Computed values

With MACE-MPA-0+D3(BJ) (machine-learned potential), we obtain for LiMnO$_{2}$ [P-1, triclinic] (-4.5% biaxial strain in the (001) plane) a strain energy E$_{s}$ of 45.99 meV/atom and a mean in-plane stress σ$_{∥}$ (positive = tensile) of -18.07 GPa. Calculations on TaSi$_{5}$Ge$_{6}$ [Pmm2, orthorhombic] with GGA-PBE (remark: doubtful: it includes the strain energy of another functional's geometry) yield a formation energy of 0.3 eV/atom. With MEAM (force field), we obtain for FeCoMnNi [Pmmm, orthorhombic] (-2% uniaxial strain along [100]) a cell volume per atom of 11 Å3/atom. In the lab, KNO3 (R3m) shows a volume of 15.53 Å³/atom (298 K, diffraction). With LDA, we obtain for KNO$_{3}$ [R3m, rhombohedral] (remark: doubtful: it relaxed to a cell whose proportions differ from the given one's by over 8%) a cell volume per atom of 13 Å3/atom.